Calculated properties

GGA-PBEsol run on LaInGe (lanthanum indium germanide) in P3m1 finished: lowest optical phonon at the zone centre (negative if imaginary) = 108.8 cm⁻¹
HSE run on SrGaAlS4 (strontium gallium aluminum sulfide) in P4/nbm finished: elastic constant C13 = 16.50 GPa, elastic constant C33 = 117.3 GPa, elastic constant C44 = 20.75 GPa, Poisson's ratio (Hill average) = 0.241, longitudinal speed of sound in a polycrystal = 4.638 km/s, transverse speed of sound in a polycrystal = 2.708 km/s
GGA-PBEsol run on MgBeCd4Se2Te4 in C2 finished: longitudinal speed of sound in a polycrystal = 3.547 km/s, transverse speed of sound in a polycrystal = 1.746 km/s, elastic Debye temperature = 189.0 K
r²SCAN run on Hf4CuGeC2 in P-6m2 finished: density = 11.63 g/cm³, mean distance to the nearest neighbour = 2.408 Å, lattice constant a = 3.278 Å, lattice constant c = 13.41 Å, mean distance from the Cu site to its 12 nearest neighbours = 3.030 Å
EAM (force field) run on intermetallic NiPt2Au9 in C2/m (remark: without LO-TO splitting) finished: top optical phonon = 177 cm⁻¹
rev-vdW-DF2 run on Ag2CdGeSeSTe2 in Cm finished: density of states within about 0.2 eV of the Fermi level = 0.090 states/eV per atom
r²SCAN run on RbO2Cl in Cmcm, -0.5% (001) biaxial strain finished: volume = 20 Å³ per atom
r2SCAN+rVV10 run on Ga5AlSb5As in P3m1 finished: calculated band gap = 0.3 eV
r2SCAN+D3(BJ) run on K2TiTeO6 in Fm-3m, with the lattice vectors of K2HfTeO6 (remark: without LO-TO splitting) finished: top optical phonon = 734 cm⁻¹
r²SCAN run on intermetallic Ta4AlW5 in P4/mmm, +0.5% (001) biaxial strain finished: density of states within about 0.2 eV of the Fermi level = 0.667 states/eV per atom, energy relative to the unstrained cell = 0.865 meV/atom, mean in-plane stress, positive in tension = 1.956 GPa
SOGGA run on Na2LaBiSe2S2 in P2/m finished: hole mass (harmonic mean over directions) = 0.502 m_e
DFT-LDA run on full-Heusler TiFe2Sn finished: volume = 13 Å³ per atom [measured: volume 14.01 Å³/atom (diffraction)]